Compound & Space group & Theory & Remark & Result & experiment \\
\hline
quartz-type GeO$_2$ & - & rigid-ion Morse (force field) & - & Hill shear modulus 21.45 GPa; Young's modulus (Voigt–Reuss–Hill average) 36.67 GPa; elastic tensor component C$_{11}$ 49.29 GPa; elastic tensor component C$_{12}$ -11.46 GPa; elastic tensor component C$_{13}$ -6.59 GPa; elastic tensor component C$_{33}$ 36.43 GPa & C11 68.1 GPa (single crystal, Brillouin scattering), C12 22 GPa (single crystal, Brillouin scattering), C13 32 GPa (single crystal, Brillouin scattering), C33 118 GPa (single crystal, Brillouin scattering); GeO2 (amorphous): shear modulus 18 GPa; GeO2 (amorphous, vitreous): Young's modulus 45 GPa (77 K) \\
ZrSnS$_4$ & P2/m & PBE+D3(BJ) & doubtful & Hill shear modulus 20.55 GPa; Young's modulus (Voigt–Reuss–Hill average) 51.58 GPa; VRH Poisson's ratio 0.255 & - \\
Pb$_4$SOSeTe & P2/m & GGA-PBE & doubtful & Hill shear modulus 19.56 GPa; Young's modulus (Voigt–Reuss–Hill average) 49.89 GPa; VRH Poisson's ratio 0.275; polycrystalline P-wave velocity 2.810 km s⁻¹; speed of sound (shear waves, polycrystal) 1.565 km s⁻¹; elastic Debye temperature θ$_D$ 170.6 K & - \\
Nb$_3$CN$_2$ & Amm2 & PET-OMAD-S (machine-learned potential) & - & Hill shear modulus 145.1 GPa; Young's modulus (Voigt–Reuss–Hill average) 369.3 GPa; highest zone-center phonon frequency of the computed cell 729.4 1/cm & - \\
Mo$_2$Co & I4/mcm & PET-OMat-S (machine-learned potential) & - & Hill shear modulus 92.62 GPa; Young's modulus (Voigt–Reuss–Hill average) 246.5 GPa; elastic tensor component C$_{11}$ 351.6 GPa; elastic tensor component C$_{12}$ 201.3 GPa; elastic tensor component C$_{13}$ 177.6 GPa; elastic tensor component C$_{33}$ 369.5 GPa & - \\
InGaAlSb$_2$As & Pm & PET-OMat-S+D3(BJ) (machine-learned potential) & - & Hill shear modulus 26.19 GPa; Young's modulus (Voigt–Reuss–Hill average) 67.24 GPa; highest zone-center phonon frequency of the computed cell 331.4 1/cm; excess enthalpy over a mechanical mixture of Pm InGaAlAs$_3$ and Pm InGaAlSb$_3$ 26.54 meV atom⁻¹; VRH Poisson's ratio 0.284; Vickers hardness predicted by an empirical model 3.955 GPa & - \\
Ba$_2$ZrPbO$_6$ & I4/m & r2SCAN+rVV10 & - & Hill shear modulus 71.12 GPa; Young's modulus (Voigt–Reuss–Hill average) 183.6 GPa; excess enthalpy over a mechanical mixture of I4/mcm BaPbO$_3$ and I4/mcm BaZrO$_3$ -9.890 meV atom⁻¹; VRH Poisson's ratio 0.290; polycrystalline P-wave velocity 5.723 km s⁻¹; speed of sound (shear waves, polycrystal) 3.111 km s⁻¹ & - \\
HfSc$_3$N$_4$ & Pm$\bar{3}$m & GGA-PBEsol & - & Hill shear modulus 183.8 GPa; Young's modulus (Voigt–Reuss–Hill average) 437.7 GPa; highest zone-center phonon frequency of the computed cell 538.0 1/cm; excess enthalpy over a mechanical mixture of Fm$\bar{3}$m HfN and Fm$\bar{3}$m ScN -77.02 meV atom⁻¹; VRH Poisson's ratio 0.190; polycrystalline P-wave velocity 8.359 km s⁻¹ & - \\